In experiments on GaSb (F-43m), the shear modulus is 34.2 GPa (isotropic average of measured elastic constants), the Young's modulus is 76 GPa (sphalerite), the C11 is 88.42 GPa (zincblende, 298 K), the C12 is 40.3 GPa (at 298 K, from ultrasonic wave velocities), the C44 is 43.16 GPa (single crystal, 298 K) and the Poisson's ratio is 0.248 (isotropic average of measured elastic constants). At the GGA-PBE level, GaSb shows a GH of 28.44 GPa, a Hill Young's modulus EH of 70.39 GPa, a c11 of 71.73 GPa, a c12 of 31.22 GPa, a c44 of 35.69 GPa and a VRH Poisson's ratio of 0.238.
At the MACE-MPA-0 (machine-learned potential) level, Hf₃Sn₃N₈ (space group R3̄m) shows a GH of 77.36 GPa, a Hill Young's modulus EH of 200.1 GPa, a c11 of 298.4 GPa, a c12 of 116.0 GPa, a c13 of 88.63 GPa and a c33 of 274.2 GPa.